Calculated properties

Q: What does DFT-PBEsol give for YNiGe [P63/mmc]?
A: The density of states within about 0.2 eV of the Fermi energy is 0.826 states/eV per atom.

Task: estimate the DFT-PBEsol result for Hf2Zr2CN3 [P3m1] (biaxial ε∥ = +3%, (0001) plane).
Answer: cell volume per atom 12 A^3/atom

Task: estimate the DFT-PBEsol result for TbNiBi [F-43m].
Answer: Voigt–Reuss–Hill shear modulus 51.02 GPa, Young's modulus (Voigt–Reuss–Hill average) 128.0 GPa, C11 179.2 GPa, C12 40.55 GPa, C44 41.48 GPa and highest spin magnetic moment among all atomic sites 5.883 μB

Task: estimate the PET-MAD-S 1.6 (machine-learned potential) result for ordered In0.2Sc0.8N [I4/m].
Answer: bulk modulus 187 GPa

Q: What does HSE06+D3(BJ) give for the hafnium tin telluride HfSn2Te6 [C2/m] (remark: doubtful)?
A: The density of states within about 0.2 eV of the Fermi energy is 0.283 states/eV per atom.

Q: What does MS2 give for NiSiP2 [P-4m2] (+1% biaxial strain in the (001) plane)?
A: The density of states within about 0.2 eV of the Fermi energy is 0.425 states/eV per atom and the average vF is 4.899 10⁵ m/s.

Q: What does DFT-r2SCAN give for the zirconium molybdenum germanide Zr4MoGe3 [I4/mcm]?
A: The enthalpy of formation is -0.8 eV/atom.

Task: estimate the LAK result for SrCa2N2 [P-3m1].
Answer: hole effective mass (harmonic mean over directions) 1.507 m_e

Q: What does DFT-PBEsol give for RaCrS2 [P4/nmm] (+4.5% biaxial strain in the (001) plane)?
A: The total magnetic moment per atom is 1.0 μB/atom.

Q: What does DFT (LDA) give for Pb2GeI6 [R-3m]?
A: The hole effective mass (harmonic mean over directions) is 0.783 m_e.

Q: What does PET-MAD-S 1.6 (machine-learned potential) give for the Ba-Pd-Sn compound BaPdSn2 [Cmcm]?
A: The enthalpy of formation is -0.8 eV/atom.

Q: What does DFT-PBEsol give for the Co-Cu compound Co3Cu7 [Cm] (at the lattice parameters of Rh3Cu7)?
A: The density of states within about 0.2 eV of the Fermi energy is 0.735 states/eV per atom, the degree of spin polarisation around EF is -56.30 % and the highest spin magnetic moment among all atomic sites is 1.698 μB.

Q: What does RPA@r2SCAN give for the Ta-W-Ti compound Ta2W3Ti2 [R-3m]?
A: The enthalpy of formation is 0.1 eV/atom.

Q: What does vdW-DF-C09 give for Pt2PdMn3 [P3m1] (no spin)?
A: The density of states within about 0.4 eV of the Fermi energy is 1.438 states/eV per atom.

Q: What does DFT (LDA) give for the Ta-Ir compound Ta2Ir [I4/mmm] (uniaxial strain ∥ [001]: +2%)?
A: The density of states within about 0.2 eV of the Fermi energy is 0.909 states/eV per atom and the average vF is 4.010 10⁵ m/s.

Q: What does DFT (LDA) give for Ge2CdBr6 [P-31m]?
A: The cell volume per atom is 26 A^3/atom.

Task: estimate the DFT-PBEsol result for zinc-blende beryllium sulphide (biaxial ε∥ = +1%, (001) plane).
Answer: cell volume per atom 14 A^3/atom

Q: What does EAM (force field) give for the Ta-Mo compound Ta7Mo [R-3m] (uniaxial strain ∥ [1-100]: +3.6%)?
A: The ΔE vs. the undeformed cell is 13.89 meV/atom and the uniaxial stress (tension positive) is 6.923 GPa.

Q: What does MS1 give for CoTa [Pm-3m] (remark: not the ground state)?
A: The density of states within about 0.2 eV of the Fermi energy is 0.359 states/eV per atom, the average vF is 4.885 10⁵ m/s, the degree of spin polarisation around EF is 27.00 % and the highest spin magnetic moment among all atomic sites is 1.626 μB.

Q: What does r2SCAN+D3(BJ) give for ZrSi3S8 [C2/m]?
A: The mass density is 3.081 g/cm³ and the avg. NN distance rNN is 2.350 Å.

Q: What does DFT-r2SCAN give for AgZn5 [Cmmm]?
A: The mass density is 8.233 g/cm³, the avg. NN distance rNN is 2.695 Å, the length of lattice vector a is 3.868 Å, the lattice parameter b is 11.82 Å, the length of lattice vector c is 3.837 Å and the minimum pair distance r_min around Ag sites is 2.724 Å.

Q: What does r2SCAN+D3(BJ)-ATM give for C18H12N2S2 [P-1] (2 GPa)?
A: The cell volume per atom is 9 A^3/atom.

Task: estimate the MS1 result for the W-Rh compound WRh3 [P63/mmc].
Answer: spectral reflectance at 589 nm 62.61 %, optical constant n at 589 nm 5.718, extinction coefficient k at 589 nm 4.005, optical constant n at 193 nm 1.044 and extinction coefficient k at 193 nm 2.575

Task: estimate the DFT-PBEsol result for hexagonal Ni3In.
Answer: transverse acoustic velocity vT in polycrystalline form 2.571 km s⁻¹ and Debye temperature from elastic constants 370.2 K
Experiment gives it a Debye temperature of 297 K (single crystal, calorimetric, low-temperature specific heat).